First-principles data

1. orthorhombic Ag$_2$ClBr in Imma: GFN1-xTB (tight binding) calculated direct gap E$_g$,dir 1.640 eV
2. tetragonal ZrSiO$_4$ in P$\bar{4}$2$_1$m: HSEsol calculated direct gap E$_g$,dir 4.307 eV
3. 1T-HfSe$_2$ in P$\bar{3}$m1, biaxially strained by -0.8% in the (0001) plane: rVV10 calculated direct gap E$_g$,dir 1.276 eV; vs expt.: unstrained HfSe2 (1T, P-3m1): smallest direct gap 2.02 eV (reflectivity)
4. tetragonal Sr$_2$TiSnO$_6$ in P4/mmm: HSE06 calculated direct gap E$_g$,dir 3.711 eV
5. orthorhombic BN in Fmm2, uniaxial [100] strain of +2.4%: HSE06 calculated direct gap E$_g$,dir 5.846 eV; vs expt.: BN (hexagonal (h-BN), P63/mmc): smallest direct gap 6.4 eV (film, 300 K, photocurrent spectroscopy)
6. MgZnO2 in P3m1, +1% biaxial strain in the (0001) plane: GW (G0W0 from PBE) calculated direct gap E$_g$,dir 3.690 eV; vs expt.: MgZnO2 (alloy, P63mc): band gap 4.5 eV (film)
7. orthorhombic Al$_3$PAs$_2$ in Cmc2$_1$, under uniaxial strain of +3% in the [010] direction, other dimensions fixed: HSE06@PBE calculated direct gap E$_g$,dir 2.383 eV
8. hexagonal LiSrP in P$\bar{6}$2m: GW (G0W0 from PBE) calculated direct gap E$_g$,dir 2.170 eV
9. monoclinic Cs$_2$SiSe$_3$ in C2/m, applied [001]–[010] shear of +3.6%: HSE06 calculated direct gap E$_g$,dir 3.250 eV
10. tetragonal Mg$_4$ZnO$_5$ in I4/m, (001) in-plane biaxial strain of +2%, no out-of-plane cell relaxation: GGA-PBEsol calculated direct gap E$_g$,dir 3.474 eV
11. trigonal Cd$_5$ZnO$_6$ in P$\bar{3}$m1, at 10 GPa: r2SCAN+D4 calculated direct gap E$_g$,dir 0.324 eV
12. hexagonal Ge$_3$Si$_3$N$_8$ in P$\bar{6}$, biaxially strained by +1.5% in the (0001) plane: HSE06@PBE calculated direct gap E$_g$,dir 4.126 eV
13. cubic Cd$_3$ZnSe$_4$ in P$\bar{4}$3m: GGA-PBEsol calculated direct gap E$_g$,dir 0.628 eV
14. Bi$_2$STe$_2$, nanosheet: HSE03 calculated direct gap E$_g$,dir 1.653 eV
15. tetragonal B$_2$AlSb$_3$ in I$\bar{4}$m2: r²SCAN calculated direct gap E$_g$,dir 0.431 eV
16. hexagonal SnMoS$_4$ in P$\bar{6}$m2, uniaxial [0001] strain of +1.5%: HSE06@PBE calculated direct gap E$_g$,dir 1.532 eV
17. rhombohedral Al$_2$PSb in R3m, applied [1$\bar{1}$00]–[11$\bar{2}$0] shear of +3.6%: HSE06@PBE calculated direct gap E$_g$,dir 0.789 eV
18. ZrO2 in Pca21: PBEsol0 calculated direct gap E$_g$,dir 6.382 eV; vs expt.: ZrO2 (monoclinic, P21/c): smallest direct gap 5.3 eV (electron energy loss spectroscopy)
19. Li8HfO6 in R-3, +3.6% biaxial strain in the (0001) plane, other dimensions held: HSE06@PBE calculated direct gap E$_g$,dir 6.749 eV
20. tetragonal MgGe$_2$Sn$_3$O$_6$ in P4mm: rev-vdW-DF2 calculated direct gap E$_g$,dir 1.984 eV
21. hexagonal GePbC$_2$ in P$\bar{6}$m2: LDA calculated direct gap E$_g$,dir 0.612 eV
22. sulvanite Cu$_3$NbS$_4$ in P$\bar{4}$3m: r²SCAN calculated direct gap E$_g$,dir 2.282 eV
23. rhombohedral CsHgAs$_3$O$_6$ in R3, (0001) in-plane biaxial strain of +2%, no out-of-plane cell relaxation: TPSS calculated direct gap E$_g$,dir 1.824 eV
24. trigonal HfPtSSe$_3$ in P3m1: r2SCAN+rVV10 calculated direct gap E$_g$,dir 1.258 eV
25. tetragonal ScInN$_2$ in P4/mmm: GGA-PBEsol calculated direct gap E$_g$,dir 0.953 eV
26. monoclinic Ge$_3$Sn$_3$N$_8$ in Pm: GGA-PBEsol calculated direct gap E$_g$,dir 0.774 eV
27. anti-CdCl2-type Cs$_2$O, biaxially strained by +1.2% in the (0001) plane: HSE06@PBE calculated direct gap E$_g$,dir 2.911 eV; vs expt.: unstrained Cs2O (R-3m): smallest direct gap 2.2 eV (powder, 4.2 K, optical absorption)
28. tetragonal SrBaTi$_2$O$_6$ in P4/mmm: RPBE calculated direct gap E$_g$,dir 2.064 eV; vs expt.: SrBaTi2O6 (alloy, Pm-3m): smallest direct gap 3.96 eV (film, optical transmittance)
29. 4H-ZnS in P6$_3$mc: HSE06 calculated direct gap E$_g$,dir 3.440 eV; vs expt.: band gap 3.85 eV (4H)
30. LaTaO4 in P2/c, -0.5% uniaxial strain along [001]: BLYP calculated direct gap E$_g$,dir 4.280 eV
31. 4H-SiC in P6$_3$mc: WC calculated direct gap E$_g$,dir 3.274 eV; vs expt.: SiC (cubic, F-43m): smallest direct gap 6.0 eV (300 K)
32. CuPt-ordered Ga$_2$PAs: GW (G0W0 from PBE) calculated direct gap E$_g$,dir 1.847 eV; vs expt.: GaP0.5As0.5 (alloy, F-43m): smallest direct gap 2.04 eV (polycrystal, 1e+17 carriers per cm³, 300 K, electroreflectance)